WZnO4 (#14); HSE06 hybrid DFT; volume: 11.2 Å³ per atom [experiment: WZnO4 (P2/c): volume = 11.07 Å³/atom (293 K, diffraction)]
PtRuTa2(001) surface (#12), 14.5 Å thick film; HSE06 hybrid DFT (remark: doubtful: it includes the strain energy of another functional's geometry); surface energy: 2.43 J/m²
MgCdZn2Te4 (R3m), neutral Cd-on-Zn antisite (site 1 of 2), 32-atom cell; HISS; calculated widest gap near the Fermi level: 2.213 eV; calculated gap between filled and empty levels: 2.213 eV
CuPdCa2P2 (#187), neutral interstitial O, 24 atoms per supercell; r²SCAN+D3(BJ); density of states within about 0.4 eV of the Fermi level: 0.203 states/eV per atom
AgCu2 (I4/mmm), neutral Ag vacancy, 27-atom cell, Cu-rich; r²SCAN+D4 (remark: doubtful: it includes the strain energy of another functional's geometry); defect formation energy: 1.23 eV
Al3PAs2(100) surface (#5), 11.9 Å thick film; optPBE-vdW; calculated band gap: 1.16 eV
In4PAs3(010) surface (#8), 8.5 Å thick film; HSE06 hybrid DFT; ionization potential: 5.39 eV
IrCs3H6(110) surface (#225), 12.7 Å thick film; HISS+SOC; calculated smallest direct gap: 2.641 eV